First-principles data

[DFT-PBE] Ag2ClBr (R-3m): frequency of the lowest Γ-point optical mode (negative values denote imaginary frequencies) = 16.74 1/cm
[DFT-PBEsol] YAlO3 (R32), -3% uniaxial strain along [0001]: volume = 11 Å3/atom; vs experiment: unstrained YAlO3 (P63/mmc): volume = 12.34 Å³/atom (diffraction)